First-principles data

In experiments on In2O3 (R-3c), the volume is 12.61 Å³/atom (diffraction). With PBEsol, we obtain for orthorhombic In2O3 (space group Pmma, #51) a volume of 13 Å³/atom.
With r2SCAN, we obtain for cubic Sc6Sn2C (space group Fm-3m, #225) a volume of 21 Å³/atom.
Experimentally, Ag3Sb (Pmmn) has a volume of 19.03 Å³/atom (diffraction). With vdW-DF-cx, we obtain for Ag3Sb (space group Pmmn) a volume of 19 Å³/atom.
Calculations on monoclinic BeZn4Se2Te3 (space group Cm, #8) with vdW-DF3-opt1 yield a volume of 25 Å³/atom.